How well do first-principles methods describe YPO4 (I41/amd)?

### Lattice constant a
| source | value | notes |
|---|---|---|
| PBEsol | 5.08 Å | calculated |
| measured | 6.89 Å | xenotime, natural mineral |
| measured | 6.88 Å | xenotime, zircon type |

### Density
| source | value | notes |
|---|---|---|
| PBEsol | 4.979 g/cm³ | calculated |
| measured | 4.307 g/cm³ | xenotime (zircon type), 299 K, X-ray diffraction |
| measured | 4.277 g/cm³ | xenotime, X-ray density |
| measured | 4.25 g/cm³ | xenotime |

### Band gap
| source | value | notes |
|---|---|---|
| LDA (VWN) | 0.00 eV | calculated |
| r²SCAN | 0.00 eV | calculated |
| HSE06 | 0.00 eV | calculated |
| PBEsol+SOC | 0.00 eV | calculated |
| PBEsol | 0.00 eV | calculated |
| LDA+U | 0.00 eV | calculated |
| measured | 8.1 eV | - |
| measured | 8.55 eV | optical gap, powder, 7 K, exciton peak in VUV luminescence excitation spectrum |

### Highest zone-center phonon (calculated without LO-TO splitting)
| source | value | notes |
|---|---|---|
| SevenNet-0 (machine-learned potential) | 808.4 cm⁻¹ | calculated |
| r²SCAN | 757.8 cm⁻¹ | calculated |
| PBEsol | 725.8 cm⁻¹ | calculated |
| measured | 1058 cm⁻¹ | Raman |
| measured | 1056 cm⁻¹ | 295 K, micro-Raman |

### Volume
| source | value | notes |
|---|---|---|
| SevenNet-0 (machine-learned potential) | 10.53 Å³/atom | calculated |
| PBEsol | 10.22 Å³/atom | calculated |
| HSE06 | 10.02 Å³/atom | calculated |
| r²SCAN | 10.32 Å³/atom | calculated |
| measured | 11.94 Å³/atom | diffraction |

### Lattice constant c
| source | value | notes |
|---|---|---|
| PBEsol | 9.506 Å | calculated |
| measured | 5.982 Å | - |